Formula	Symmetry	System	Method	Result	expt.
kagome-staircase Ni3V2O8	-	-	r2SCAN	atomic volume 10.5 A^3/atom	volume 10.65 Å³/atom (diffraction)
CuCd2GaTe4	I-42m, tetragonal	-	HSE06	calculated minimum direct band gap 1.29 eV; calculated SOC-corrected band gap 1.02 eV	-
Rh16W7O42(SO6)	Fmmm, orthorhombic	-	r2SCAN	atomic volume 10.6 A^3/atom	-
Pb5Bi2Te8	P-3m1, trigonal	-	HSE06	calculated energy band gap 0.95 eV	-
Rh2AlGe2	P-3m1	(11-20) surface	r2SCAN	E_surf 1.21 J/m^2	-
hexagonal CsMnF3	-	-	r2SCAN+U	calculated minimum direct band gap 4.69 eV; calculated SOC-corrected band gap 4.68 eV	-
Mg7Zn4GeO12(10-11) surface	P3m1, trigonal	-	r2SCAN	E_surf 0.74 J/m^2	-
HfTaRe	Imma	(110) surface	r2SCAN	E_surf 3.19 J/m^2	-